Calculated properties

- Al2B6N5P3 in P3m1, -3% biaxial strain in the (0001) plane: PET-OMAD-S (machine-learned potential) strain energy 24.52 meV/atom, average in-plane normal stress (+ tensile, − compressive) -14.47 GPa
- Heusler Co2MnGa in Fm-3m, #225, under uniaxial strain of +3% in the [111] direction: DFT-r2SCAN density of electronic states g(E) within roughly 0.2 eV on either side of the Fermi level 0.747 states/eV per atom, avg. Fermi velocity vF 2.267 10⁵ m/s, degree of spin polarisation around EF 3.75 %, largest local magnetic moment (spin contribution) 3.058 μB, strain energy 10.87 meV/atom, uniaxial normal stress (compression negative) 9.452 GPa; vs experiment: unstrained Co2MnGa (L21, Fm-3m): ordered moment = 3 μB (for Mn)
- SnS in Cmc21: r2SCANh calculated band-gap energy 1.51 eV; vs experiment: SnS (Pnma): band gap = 1.07 eV
- Nb3Mo2Ru in P4/mmm, on the lattice of V3Mo2Ru: DFT-PBEsol basal-plane ρe-ph at 300 K 6.842 μΩ·cm, phonon contribution to the c-axis resistivity at 300 K 10.83 μΩ·cm, electron-phonon coupling strength λ 0.382, electron mean free path at 300 K 11.73 nm
- rutile SnO2 in P42/mnm: mBEEF mean atomic volume 12.2 Å3/atom; vs experiment: volume = 11.92 Å³/atom (diffraction)
- MgPb4Se2S3 in Imm2, #44: DFT-PBEsol D_calc 7.260 g/cm3, mean nearest-neighbour (NN) spacing 2.832 Å, a-axis lattice constant 4.090 Å, b-axis lattice constant 5.934 Å, lattice parameter c 20.87 Å, mean separation ⟨d⟩ between sulfur and its 6 closest neighbors 2.918 Å
- ZrSn2S2Se4 in P3m1, #156: TASK directionally averaged hole effective mass (harmonic mean) 0.341 m_0
- TiRuSi in I4mm, #107: TM density of electronic states g(E) within roughly 0.2 eV on either side of the Fermi level 0.724 states/eV per atom, avg. Fermi velocity vF 2.444 10⁵ m/s
- plattnerite (lead(IV) oxide), under uniaxial strain of +1.5% in the [100] direction: r2SCAN+rVV10 (remark: doubtful: the cells may differ in a second way, such as a distortion that only some of them made, so their differences needn't come from the stated change) calculated minimum direct energy gap 0.388 eV
- Ba2IrZnN in P4/mmm, +2% uniaxial strain along [110], other dimensions held: MACE-MPA-0 (machine-learned potential) lowest ω_opt(Γ) (< 0 if imaginary) 12.51 cm⁻¹
- In6N2P3As in P3m1, #156: DFT-HSE06 calculated band-gap energy 0.00 eV
- Pb2Sn2HgS5 in Cm, #8: MACE-MPA-0 (machine-learned potential) ΔHf -0.40 eV atom⁻¹
- ordered Sc0.2Al0.8N in I-4m2, #119: DFT-PBEsol (remark: doubtful) directionally averaged hole effective mass (harmonic mean) 1.300 m_0
- KGeO6I in P312, #149, under uniaxial strain of +2.4% in the [1-100] direction: DFT-PBEsol calculated band-gap energy 2.56 eV
- YSH in P6_3/mmc, #194, +2% (11-20) biaxial strain, out-of-plane dimension fixed: DFT-PBEsol strain energy 8.380 meV/atom, average in-plane normal stress (+ tensile, − compressive) 4.392 GPa
- CsSrInCl6 in P312: optB88-vdW ΔHf -1.99 eV atom⁻¹
- TiSnTe in P4/nmm, #129: DFT (LDA) calculated band-gap energy 0.00 eV
- C54 titanium disilicide in Fddd, #70, under uniaxial strain of +2.4% in the [001] direction: SCAN+rVV10 density of electronic states g(E) within roughly 0.2 eV on either side of the Fermi level 0.362 states/eV per atom, uniaxial normal stress (compression negative) 8.581 GPa
- tetragonal KN3 in I4/mcm, -3% uniaxial strain along [100], other dimensions held: DFT-HSE06 calculated minimum direct energy gap 5.556 eV
- CdBe3S3Se in Pmm2, #25, under uniaxial strain of -3% in the [100] direction: DFT-HSE06 maximum distance from Cd to its first-shell neighbors 2.501 Å, mean transverse normal strain 0.653 %
- SrScPt2Ga2 in P-3m1, #164: PET-MAD-S 1.6 (machine-learned potential) lowest ω_opt(Γ) (< 0 if imaginary) 64.56 cm⁻¹
- ordered In0.8Al0.2N in Imm2, #44, under uniaxial strain of -1.2% in the [010] direction: B1WC calculated minimum direct energy gap 1.025 eV
- ordered Sc0.25In0.25Ga0.5N in P2/m, #10: PBEsol on HSE06 bands with spin–orbit coupling (remark: doubtful) isotropically averaged electron mobility μe at 300 K 663.5 cm²/(V s), electron mobility parallel to the applied stress at 300 K 774.4 cm²/(V s), mean electron mobility transverse to the applied stress at 300 K 608.0 cm²/(V s)
- full-Heusler MnCo2Al, -0.8% (001) biaxial strain: DFT-PBEsol lowest ω_opt(Γ) (< 0 if imaginary) 244.9 cm⁻¹
- BeCd3Se4 in I-42m, #121: DFT-PBEsol (remark: doubtful) static dielectric constant κ 10.7
- Rb2NaInI4 in P2/m, #10: PET-MAD-S 1.6 (machine-learned potential) (remark: without LO-TO splitting) ω_max(Γ) 117 cm⁻¹
- Ba2MgAl2As4 in C2/m, #12: PET-OMAD-S (machine-learned potential) VRH shear modulus G 25.14 GPa, polycrystalline Young's modulus (Hill) 63.68 GPa, ν_VRH 0.266, longitudinal wave velocity of the polycrystalline aggregate 4.040 km s⁻¹, polycrystalline transverse sound velocity 2.280 km s⁻¹, θD from elastic constants 258.6 K
- trigonal yttrium oxide sulfide: DFT-HSE06 calculated band-gap energy 4.17 eV; vs experiment: band gap = 4.7 eV
- ordered Cd0.25Zn0.75Se0.75Te0.25 in P3m1, #156: DFT-PBEsol ΔHf -0.53 eV atom⁻¹
- TiNbMoGe in P4mm, #99: DFT-r2SCAN basal-plane ρλ 10.74 10⁻¹⁶ Ω m², ρλ along the c-axis 15.92 10⁻¹⁶ Ω m²
- PtRh3 in P4/mmm, #123, using the PtAu3 cell parameters: TPSS calculated band-gap energy 0.00 eV
- HfRhPdAg in Pmmm, #47: optPBE-vdW density of electronic states g(E) within roughly 0.2 eV on either side of the Fermi level 0.226 states/eV per atom, avg. Fermi velocity vF 3.374 10⁵ m/s